DFT results

## Al4AsGa2P5 (Cm, no. 8), +3% (001) biaxial strain
r2SCAN meta-GGA results
maximum first-shell bond length around gallium: 2.458 Å
strain along the (001) plane normal: -2.214 %

## HfNbSnTi (P4mm, no. 99), -0.8% (001) biaxial strain
DFT (PBEsol) results
mean density of states in a window of roughly ±0.2 eV centred on EF: 0.705 states/eV per atom
⟨vF⟩: 3.845 10⁵ m/s
energy relative to the unstrained structure: 1.635 meV/atom
avg. in-plane stress (+ = tension): -1.613 GPa

## C22H12S4 (P-1, no. 2), pressurized to 1 GPa
HSE06+D3 results
calculated VBM–CBM gap: 2.25 eV

## BaGe3Ni (I4mm, no. 107)
PBEsol+DMFT results
largest paramagnetic-state d-shell local moment at long times: 0.044 μB
max. instantaneous d moment: 0.979 μB
effective mass enhancement: 1.101

## Pb3STeSe (C2/m), +1.2% biaxial strain in the (100) plane
r2SCAN+rVV10 results
remark: doubtful
direction-averaged hole mass mh (harmonic mean): 0.140 m_0

## C28H16S2 (P21/c), at 4.5 GPa
PET-OMAD-S+D3(BJ) (machine-learned potential) results
volume per atom: 8.0 Å^3/atom
observed: C28H16S2 (P21/c) at ambient pressure: volume = 10.14 Å³/atom (113 K, diffraction)

## S2Sn, freestanding sheet
MACE-MPA-0 (machine-learned potential) results
in-plane ⟨Y2D⟩: 64.17 N/m

## KRbTe5 (Cm, no. 8)
N12 results
polycrystalline shear modulus in the Voigt-Reuss-Hill approximation: 6.76 GPa
Hill-averaged Young's modulus: 17.50 GPa
Poisson's ratio (Voigt–Reuss–Hill average): 0.293
vL (polycrystal): 2.223 km/s
transverse elastic wave velocity in the polycrystal: 1.202 km/s